crystal & symmetry & system & functional & remark & result & expt. \\
\hline
Ru$_2$CuAl & I-4m2 & fixed Ag$_2$CuAl cell & AM05 & - & density of states within about 0.2 eV of the Fermi level 1.053 states/eV per atom; mean Fermi velocity 2.275 10⁵ m/s & - \\
zinc-blende GaAs & F-43m & - & GFN1-xTB (tight binding) & without LO-TO splitting & top optical phonon 213 cm-1 & highest zone-centre phonon = 267.5 cm⁻¹ (zone-centre TO phonon) \\